formula & symmetry & case & experiment & functional & remark & result \\
\hline
Sr₂AsCl & No. 166 & - & - & HSE12 & - & electron band mass 0.30 m₀ \\
IrPdZnGa & F-43m & - & - & r2SCAN+rVV10 & - & DOS within ~0.2 eV of EF 0.365 states/eV per atom; average Fermi velocity 6.504 10⁵ m/s \\
ZrTi2TaN4 & P2/m & - & - & r²SCAN & - & DOS within ~0.2 eV of EF 0.413 states/eV per atom \\
3R-tantalum disulfide & - & (0001) biaxial strain, ε = +1% & unstrained TaS2 (2H, P63/mmc): highest zone-centre phonon = 400 cm⁻¹ (Raman spectroscopy) & r2SCAN+D3(BJ) & without LO-TO splitting & maximum zone-center phonon frequency (no LO-TO splitting) 405 cm^-1 \\
B3N2P & Imm2 & +3.6% biaxial strain in the (100) plane & - & MACE-MPA-0 (machine-learned potential) & doubtful: it relaxed to a cell whose proportions differ from the given one's by over 8%; without LO-TO splitting & maximum zone-center phonon frequency (no LO-TO splitting) 710 cm^-1 \\
ZrTiNi₂Ge₄ & No. 99 & external pressure of 20 GPa & - & HISS & - & DOS within ~0.2 eV of EF 0.342 states/eV per atom \\
ZnCd2C3N6 & C2/m & +2% biaxial strain in the (010) plane & - & r²SCAN & - & volume per atom 12.5 Å^3/atom \\
MoSSe & No. 8 & - & MoSSe (P3m1): band gap = 1.96 eV (film, 1 layer, 13 K, scanning tunnelling spectroscopy) & HISS+SOC & - & calculated VBM–CBM gap 1.46 eV \\
KMg₄Sb₃ & No. 166 & - & - & WC & - & Debye temperature ΘD from the average sound velocity 249.8 K \\
K4AuCl3 & Pm-3m & - & - & PET-MAD-S 1.6 (machine-learned potential) & - & longitudinal acoustic velocity (polycrystalline average) 3.243 km s⁻¹; aggregate shear-wave velocity VS 1.917 km s⁻¹; Debye temperature ΘD from the average sound velocity 197.9 K \\
La₂Ir₂Zn & No. 71 & - & - & r²SCAN & - & volume per atom 22.0 Å^3/atom \\
Li2ScBS4 & I-4 & - & - & PBEsol & - & electron band mass 1.10 m₀ \\
Cu2AgSn2 & P-3m1 & - & - & AM05 & doubtful & DOS within ~0.2 eV of EF 0.380 states/eV per atom \\
ZnHgWO₄ & No. 9 & - & - & r2SCAN+rVV10 & - & electron band mass 0.68 m₀ \\
Zr₄RuCu & No. 65 & (100) biaxial strain, ε = +1% & - & AM05 & - & DOS within ~0.2 eV of EF 0.646 states/eV per atom; energy relative to the unstrained structure 2.128 meV/atom; avg. in-plane stress (+ = tension) 1.931 GPa \\
Mn2CoAl & F-43m & +3% shear strain between [110] and [001] & - & PBEsol & doubtful; without LO-TO splitting & maximum zone-center phonon frequency (no LO-TO splitting) 395 cm^-1 \\